* Cr-Ru-Sn compound CrRu2Sn [No. 166]: GGA-PBEsol theoretical Eg 0.00 eV
* tin molybdenum sulfide (SnMoS4) [No. 8], in the unit cell of SnMoSe4: rVV10 theoretical Eg 0.00 eV
* GaAl2B2Sb5 [Imm2]: HSE06 hybrid DFT theoretical Eg 0.62 eV
* Hg4S2SeTe [No. 8]: HISS theoretical Eg 0.26 eV
* magnesium nickel oxide (Mg3NiO4) [No. 221], +3% [110] uniaxial strain: DD-RSH-CAM theoretical Eg 6.12 eV
* cubic hafnium(IV) nitride, +1.5% [110] uniaxial strain: GLLB-SC theoretical Eg 2.25 eV [measured: unstrained Hf3N4 (I-43d): band gap = 2.05 eV (soft X-ray absorption and emission spectroscopy)]
* lanthanum lithium copper silicide (La2LiCuSi2) [No. 187]: HSEsol+SOC theoretical Eg 0.00 eV
* VRhSb [F-43m], at 5 GPa: PBEsol+DMFT theoretical Eg 0.00 eV
* ScBrI2 [No. 8]: DFT-LDA theoretical Eg 2.18 eV
* cadmium mercury beryllium selenide (Cd2HgBe2Se5) [No. 160]: RS-DDH theoretical Eg 1.45 eV
* CaIr2SiGe [No. 107], (100) in-plane biaxial strain of -1%: HSE06 hybrid DFT theoretical Eg 0.00 eV
* CdHg2S2Se [No. 36]: PBE0-1/3 theoretical Eg 2.07 eV
* Cd3ZnS3Te [No. 156], (0001) in-plane biaxial strain of +1.5%: r2SCAN meta-GGA theoretical Eg 0.27 eV
* strontium lead gallium oxide (SrPb3Ga4O10) [No. 1]: HSE06 hybrid DFT theoretical Eg 2.64 eV
* Rh-In compound Rh2In3 [No. 164], -1.6% [0001] uniaxial strain: DFT-LDA theoretical Eg 0.00 eV
* Li2TaBiO6 [R3], +1.5% biaxial strain in the (0001) plane, other dimensions held: M06-HF theoretical Eg 9.11 eV
* Na2MgSiS4 [No. 121]: TASK theoretical Eg 5.08 eV
* Hf-Pd compound Hf8Pd [No. 139]: GGA-PBEsol theoretical Eg 0.00 eV
* rhombohedral aluminum carbide: DD-r2SCANH theoretical Eg 2.42 eV [measured: band gap = 2.3 eV (single crystal, optical absorption)]
* gold antimonide (AuSb) [No. 139]: vdW-DF3-opt2 theoretical Eg 0.00 eV
* Mg2GeZnO4 [No. 25], in the unit cell of Mg2SnZnO4: QSGW theoretical Eg 3.36 eV
* B8 barium oxide, (11-20) in-plane biaxial strain of -1%: MGGAC theoretical Eg 3.02 eV [measured: unstrained BaO (Fm-3m): band gap = 4.2 eV (single crystal)]
* TiRuFeGe [F-43m], +3% uniaxial strain along [001]: HSE06 hybrid DFT theoretical Eg 1.25 eV
* Ruddlesden-Popper Ba2ZrO4, under an applied pressure of 12 GPa: r2SCAN+D3(BJ) theoretical Eg 3.65 eV
* InSbO3 [R3m], at 4.5 GPa: HSE06 hybrid DFT theoretical Eg 4.66 eV
* TaCrC [P3m1]: PBEsol+SOC theoretical Eg 0.00 eV
* NaBaOH [P4/nmm]: HSE06 hybrid DFT theoretical Eg 3.23 eV
* cesium thorium lead sulfide (Cs2ThPbS4) [No. 10]: HSE06 hybrid DFT theoretical Eg 2.51 eV
* monoclinic silver carbonate: CAM-B3LYP (remark: doubtful: it relaxed to a cell whose proportions differ from the given one's by over 8%) theoretical Eg 5.31 eV [measured: optical gap = 2.36 eV (from a Tauc plot for an indirect gap, at an unstated temperature, by diffuse reflectance, on a powder)]
* Cs2RbZn3H9 [R-3m]: r2SCAN+rVV10 (remark: doubtful: the gap is so narrow that the bands may be crossed or inverted) theoretical Eg 0.09 eV
* stannite-type Cu2HgSnTe4, under +0.75% shear between [110] and [001]: PBEsol+D3(BJ) theoretical Eg 0.00 eV
* Be2Cd2SeTe3 [No. 38]: HISS+SOC theoretical Eg 2.00 eV